Computed values

crystal & space group & system & theory & remark & result & measured \\
\hline
orthorhombic MoSe$_8$TaW$_2$ & Pmm2, orthorhombic & - & rev-vdW-DF2 & - & electronic density of states near the Fermi level (within about 0.4 eV) 0.258 states/eV per atom & - \\
cubic F$_2$Pb & - & - & HSE06 & - & theoretical smallest direct gap 5.745 eV & band gap = 5.84 eV (298 K, reflectance) \\
orthorhombic FeMnNi$_2$ & Imm2, orthorhombic & -1% biaxial strain in the (100) plane & PBEsol & - & first-shell Mn bond distance (max.) 2.479 Å; strain perpendicular to the (100) plane 0.944 % & - \\
trigonal PbSe$_2$Zn & P3m1, trigonal & - & LDA & doubtful: it includes the strain energy of another functional's geometry & ΔH$_f$ -0.41 eV atom⁻¹ & - \\